Calculated properties

formula, symmetry, case, method, remark, result, measured
yttrium tantalate, "P-4m2, no. 115", -, LDA, doubtful: it includes the strain energy of another functional's geometry, formation energy -3.50 eV/atom, "YTaO4 (M' monoclinic, P2/c): formation enthalpy -2067 kJ/mol, or -3.571 eV/atom (powder, 298 K, oxide melt solution calorimetry with literature oxide enthalpies)"
La2PbTiO6, R-3, -, SevenNet-0 (machine-learned potential), -, shear modulus (Hill average) 36.18 GPa; Young's modulus (Hill average) 96.57 GPa; elastic constant C11 194.5 GPa; elastic constant C12 105.1 GPa; elastic constant C13 44.53 GPa; elastic constant C33 135.5 GPa, -
SiO2, P6222, +2% biaxial strain in the (0001) plane, Tersoff (force field), -, volume 14.5 Å³/atom, unstrained SiO2 (P6222): volume 13.23 Å³/atom (diffraction)
cesium tetrachloromercurate, "P2_1, no. 4", "+1.6% equibiaxial strain in (010), other strain components zero", GGA-PBEsol, -, computed band gap 2.93 eV, -
BaCaMn2Bi4, P4mm, -, GGA-PBE, not the ground state, net magnetic moment 0.99 μB/atom, -
YScAl2O6, "P2_1/c, no. 14", pressurized to 7.5 GPa, GGA-PBEsol, -, lattice constant a 5.144 Å; lattice constant b 5.154 Å; lattice constant c 9.513 Å; density 4.368 g/cm³; mean distance to the nearest neighbour 1.831 Å; shortest distance from O to its first shell of neighbours 1.746 Å, -
AgBiPCl, "Pmn2_1, no. 31", -, PBE0, doubtful: the result may have an error that comes from the set-up or the analysis, computed smallest direct gap 1.100 eV, -
NiAs-type manganese selenide, "P6_3/mmc, no. 194", -0.5% axial strain in the [1-100] direction, GGA-PBE, -, volume 19.1 Å³/atom, unstrained MnSe (P63mc): volume 24.70 Å³/atom (diffraction)
IrSe2, P-3m1, +2.4% biaxial strain in the (0001) plane, LDA, -, volume 19.4 Å³/atom, unstrained IrSe2 (Pnma): volume 19.35 Å³/atom (diffraction)
cadmium chloride, "P-3m1, no. 164", -, PBE+D3(BJ), doubtful, lattice constant c 5.844 Å, -
RbLaS2, R-3m, "+1.6% uniaxial strain along [0001], other dimensions held", HSE06@PBE, -, computed band gap 3.56 eV, "RbLaS2 (R-3m): optical gap 3.84 eV (at room temperature, from photoluminescence excitation spectra, on an Eu-doped single crystal)"
NbSnSe4, -, 2D sheet, GGA-PBEsol, -, work function 5.38 eV, -
SnSSe, "P3m1, no. 156", +1.2% axial strain in the [1-100] direction, PET-MAD-S 1.6+D3(BJ) (machine-learned potential), -, volume 24.5 Å³/atom, -
R8 silicon, "R-3, no. 148", "+1% equibiaxial strain in (0001), other strain components zero", GGA-PBEsol, without LO-TO splitting, highest zone-center phonon frequency 469 cm-1, "unstrained Si (diamond, Fd-3m): highest zone-centre phonon 519.5 cm⁻¹ (Raman)"
H2ZnO2, -, 2D sheet, PBE+D3, -, electron affinity 1.15 eV, -
MgCu2-type ZrZn2, -, pressurized to 7.5 GPa, MACE-MPA-0 (machine-learned potential), -, lowest optical phonon at the zone centre (negative if imaginary) 114.8 cm⁻¹, -